First-principles data

WTe2 (Pmn21), sheet, 1 layer by PBE+D3(BJ) => vacuum work function 4.4 eV [expt.: WTe2 (Pmn21): work function = 4.9 eV ((001) face, laser ARPES)]
Mo1 N2 V1 (P-3m1), substitutional tungsten on the molybdenum site (site 2 of 2), 1 in 8 by AM05 (remark: doubtful: it includes the strain energy of another functional's geometry) => substitution energy E_sub 0.3 eV